Crystal	Symmetry	Case	Theory	Remark	Result	expt.
BiSbTe3	-	2D slab, +3% biaxial strain in its plane	PBE+D3	-	calculated smallest direct gap 0.972 eV	-
Mo4S3	R-3m	-	PBE+D3(BJ)	-	density 7.488 g/cm³; mean distance to the nearest neighbour 2.431 Å; lattice constant a 3.056 Å; lattice constant c 39.48 Å; mean distance from the S site to its first shell of neighbours 2.477 Å	-
Pb4SeS3	Pm-3m	+2.4% biaxial strain in the (001) plane, other dimensions held	PET-OMat-S (machine-learned potential)	-	lowest optical phonon at the zone centre (negative if imaginary) -68.86 cm⁻¹	-
Ga5P3As2	Imm2	-	PET-OMAD-S+D3(BJ) (machine-learned potential)	without LO-TO splitting	highest zone-center phonon 383 cm-1	-
AgWO3	Pm-3m	-	r2SCAN+D3(BJ)	-	density of states within about 0.2 eV of the Fermi level 0.220 states/eV per atom	-
ScInN2	R-3m	-	WC	-	electron effective mass 0.40 m_e	-
perovskite cesium cadmium fluoride	-	-	LDA	doubtful	hole mass (harmonic mean over directions) 0.927 m_e	-
CuI (copper iodide)	-	2D slab	LDA	-	electron affinity 2.2 eV	-
ZrS2	-	sheet, -1.5% biaxial strain in its plane	GFN1-xTB (tight binding)	without LO-TO splitting	highest zone-center phonon 296 cm-1	-
InAlN2	Pna21	-1% uniaxial strain along [010]	r²SCAN	-	electron effective mass 0.22 m_e	-
MgHg2Zn2S5	Imm2	-	MACE-MPA-0 (machine-learned potential)	-	formation energy -0.6 eV/atom	-
Hf3GeO8	P4/mmm	-	r²SCAN	-	formation energy -3.0 eV/atom	-
MgZnSn2O6	R3	-	GGA-PBEsol	-	static dielectric constant 13	-
V2O5 (vanadium(V) oxide)	P2/m	at 5 GPa	PBE+U	-	calculated smallest direct gap 1.784 eV	V2O5 (Pmmn) at ambient pressure: smallest direct gap 2.3 eV (powder, diffuse reflectance)
Sn4ZnTe5	I4/mmm	-	MACE-MPA-0 (machine-learned potential)	-	shear modulus (Hill average) 18.78 GPa; Young's modulus (Hill average) 48.09 GPa; elastic constant C11 56.34 GPa; elastic constant C12 31.74 GPa; elastic constant C13 15.90 GPa; elastic constant C33 90.65 GPa	-
SiSn	R3m	-	PET-MAD-S 1.6 (machine-learned potential)	-	volume 27 Å³/atom	-